{"formula": "hexagonal Mn₃Se₄", "sg": "P6₃/m, no. 176", "case": "no spin", "xc": "PBEsol", "volume [Å³ per atom]": 17}
{"formula": "rhombohedral Cu₂BaSi", "sg": "R3m, no. 160", "xc": "HSE06", "volume [Å³ per atom]": 22}
{"formula": "trigonal InCu₆Ba₂", "sg": "P3̄m1, no. 164", "xc": "HSE06", "volume [Å³ per atom]": 21}
{"formula": "monoclinic PdPtNi₆", "sg": "Cm, no. 8", "xc": "EAM (force field)", "volume [Å³ per atom]": 12}
{"formula": "rhombohedral AgCr₆Se₈", "sg": "R3̄, no. 148", "xc": "PBEsol", "volume [Å³ per atom]": 17}
{"formula": "carbon dioxide-III", "sg": "Cmce, no. 64", "case": "at 2 GPa", "expt.": "CO2 (Pa-3) at ambient pressure: volume = 14.82 Å³/atom (150 K, diffraction)", "xc": "HSE06+D3", "volume [Å³ per atom]": 13}
{"formula": "orthorhombic Li₂RbBrCl₂", "sg": "Immm, no. 71", "xc": "HSE06", "volume [Å³ per atom]": 25}
{"formula": "rhombohedral Zn₄MgSSe₄", "sg": "R3m, no. 160", "case": "+1.5% biaxial strain in the (10-10) plane", "xc": "r²SCAN", "volume [Å³ per atom]": 23}
{"formula": "Mg2AsN3", "sg": "Cmc21", "xc": "r²SCAN", "volume [Å³ per atom]": 12}
{"formula": "CuInTe2", "sg": "I-42d", "case": "+2% biaxial strain in the (001) plane", "expt.": "unstrained CuInTe2 (I-42d): volume = 29.33 Å³/atom (diffraction)", "xc": "HSE06", "volume [Å³ per atom]": 31}
{"formula": "monoclinic AgPd₂Sr₂", "sg": "C2/c, no. 15", "xc": "PET-OMAD-S (machine-learned potential)", "volume [Å³ per atom]": 24}
{"formula": "Mg4AlSe5", "sg": "I4/mmm", "xc": "r²SCAN", "volume [Å³ per atom]": 20}
{"formula": "Na2AgF3", "sg": "P-3m1", "xc": "PBEsol0", "volume [Å³ per atom]": 13}
{"formula": "tetragonal ZrSnPb₂O₆", "sg": "P4/mmm, no. 123", "xc": "r²SCAN", "volume [Å³ per atom]": 14}
{"formula": "PbSrBiSbO6", "sg": "F-43m", "xc": "AM05", "volume [Å³ per atom]": 15}
{"formula": "C4H7BrINTe2", "sg": "Cc", "case": "at 6 GPa", "xc": "PET-OMat-S (machine-learned potential)", "volume [Å³ per atom]": 13}